Calculated properties

When Ge3Hf3N8 (space group R3) is calculated with PBEsol, the ΔE_f is -0.79 eV per atom. When MnNa2O3 (space group C2/m) is calculated with rSCAN (remark: not the ground state; doubtful: it includes the strain energy of another functional's geometry), the ΔE_f is -2.02 eV per atom. When Co4PdPt3 (space group Pmmm) (at 16 GPa) is calculated with PBEsol, the mean atomic volume is 12.1 Å^3/atom. When Ti3CrCN3 (space group Cm) (-1% uniaxial strain along [001]) is calculated with r²SCAN, the magnetic moment per atom is 0.21 μB/atom. We ran HSE06 on HfO4Si (space group Cmmm) and found that its theoretical energy band gap is 3.56 eV. Experiment gives HfO4Si (amorphous) a band gap of 6.0 eV. When MnNSbSn (space group P3m1) is calculated with PBE (remark: doubtful), the electronic DOS in a window of about ±0.2 eV centered on the Fermi energy is 0.309 states/eV per atom and the spin polarisation near the Fermi level is 22.27 %. When LiNaNb2O6 (space group R3) (+0.8% biaxial strain in the (11-20) plane) is calculated with revPBE, the effective mass of electrons is 1.40 mₑ. When perovskite CdCsF3 (+3% biaxial strain in the (111) plane, other dimensions held) is calculated with PET-OMat-S (machine-learned potential), the strain energy is 11.71 meV/atom and the avg. in-plane stress (+ = tension) is 3.076 GPa. When GeO6Si2 (space group C2) is calculated with PBE, the effective mass of electrons is 0.55 mₑ. We ran SevenNet-0+D3(BJ) (machine-learned potential) on Ga3Rb (space group I-4m2) (+2.4% biaxial strain in the (100) plane) and found that its mean atomic volume is 25.4 Å^3/atom. When GaTe (space group R3m) is calculated with rev-vdW-DF2 (remark: doubtful: the gap is so narrow that the bands may be crossed or inverted), the theoretical energy band gap is 0.13 eV. Experiment gives GaTe (layered, C2/m) a band gap of 1.66 eV (300 K). We ran PBE+D3(BJ) on Br3Cd2HgI3 (space group I-4m2) (at 1 GPa) and found that its volumetric change is -4.684 %. We ran LDA on 2H-Si and found that its mean atomic volume is 19.6 Å^3/atom. Measurements on Si (Fd-3m) find a volume of 20.02 Å³/atom (diffraction). When TaVMoO8 (space group Cm) is calculated with PBEsol, the unit-cell parameter a is 19.94 Å, the unit-cell parameter b is 3.740 Å, the lattice parameter c is 3.907 Å, the mass density is 5.196 g cm⁻³, the average nearest-neighbour interatomic distance is 1.791 Å and the lattice angle β of the conventional cell is 90.61 degrees. When Ge5Si3 (space group P3m1) (-3.6% uniaxial strain along [0001]) is calculated with PET-OMat-S (machine-learned potential), the mean atomic volume is 21.8 Å^3/atom. When a 2D sheet of S2Sn (+0.75% biaxial strain in its plane) is calculated with LDA, the theoretical energy band gap is 1.49 eV. When CuSn3Zr5 (space group P63/mcm) is calculated with PBEsol, the unit-cell parameter a is 8.556 Å, the lattice parameter c is 5.805 Å, the mass density is 7.903 g cm⁻³, the average nearest-neighbour interatomic distance is 2.810 Å, the minimum distance from Sn to its nearest neighbors is 2.922 Å and the largest Sn–ligand distance in the first coordination shell is 3.086 Å. When it is measured, a = 8.6, c = 5.868 Å (X-ray diffraction). When CdPbS2 (space group R3m) is calculated with HSE06@PBE, the theoretical minimum direct band gap is 2.520 eV. We ran PBE on Ba3O9Sn2Zr (space group P-3m1) (remark: doubtful) and found that its m_h* (harmonic average over directions) is 1.095 mₑ. We ran PBE0@PBE on monoclinic O4WZn (-1% biaxial strain in the (100) plane) and found that its theoretical energy band gap is 5.38 eV. When Ba3Mn2O8 (space group R-3m) is calculated with PBEsol, the ΔE_f is -2.42 eV per atom. When L12 In3Y is calculated with PBEsol, the electronic DOS in a window of about ±0.2 eV centered on the Fermi energy is 0.443 states/eV per atom, the average band velocity magnitude at E_F is 7.249 10⁵ m/s, the G_Hill is 30.55 GPa, the E_VRH is 78.89 GPa, the c11 is 100.6 GPa and the c12 is 44.08 GPa. When O8Si3Zr (space group P-4m2) is calculated with PBEsol, the m_h* (harmonic average over directions) is 1.786 mₑ. We ran SevenNet-l3i5 (machine-learned potential) on antiperovskite OPbSr3 and found that its bulk modulus K is 33 GPa.